Q: What does r2SCAN+rVV10 give for triclinic Au4PCl (P-1)?
A: The atomic volume is 20 Å³ per atom.

In the lab, Cs4SiTe4 (P-43n) shows a volume of 47.64 Å³/atom (293 K, diffraction).
Q: What does r2SCAN meta-GGA give for cubic Cs4SiTe4 (P-43n)?
A: The atomic volume is 49 Å³ per atom.

Task: estimate the r2SCAN meta-GGA result for monoclinic Ba3N10 (C2/m).
Answer: atomic volume 18 Å³ per atom

Q: What does r2SCAN meta-GGA give for triclinic AgScIr2O6 (P-1)?
A: The atomic volume is 11 Å³ per atom.